crystal  symmetry  case  theory  remark  result  measured
Y3Sc2Al3N8  Cm  -  r²SCAN  doubtful  electron effective mass m* 0.79 m₀  -
In2PSb  P-4m2  -  MACE-MPA-0+D3(BJ) (machine-learned potential)  -  average volume per atom 30.1 Å^3/atom  -
MgGeN2  R3m  -  LDA  doubtful  direction-averaged hole mass mh (harmonic mean) 0.467 m₀  -
BaSrMoWO₈  I-4  -  PBEsol  -  computed minimum direct band gap 4.007 eV  -
SnPbGe₂  P-4m2  -  PBE  -  min. optical phonon freq. at Γ (imag. as negative) 35.33 cm^-1  -
TaTi₃Si₈  Pmm2  -  LDA  -  density of states within about 0.4 eV of the Fermi energy 0.337 states/eV per atom  -
CaMnFeP2  I-4m2  -1% biaxial strain in the (001) plane  PET-OMat-S (machine-learned potential)  -  elastic strain energy 2.598 meV/atom; mean in-plane stress σ∥ (positive = tensile) -2.860 GPa  -
cubic NbC  -  -  LDA  -  average volume per atom 10.8 Å^3/atom  volume 11.16 Å³/atom (diffraction)
SC16 GaAs  -  1 GPa  PBEsol  doubtful  min. optical phonon freq. at Γ (imag. as negative) 62.15 cm^-1  -
GeTi₂O₆  C222  -  r²SCAN  doubtful: it includes the strain energy of another functional's geometry  formation energy from the elements -2.70 eV per atom  -
Mg₂MnGa₃  Cmcm  -  PBE  -  magnetic moment per atom 0.00 μB/atom  -
TlCu₃O₂  R-3m  -  PBEsol  doubtful  lattice parameter c 10.04 angstrom; average Tl-site bond length (2 nearest neighbors) 2.612 angstrom  -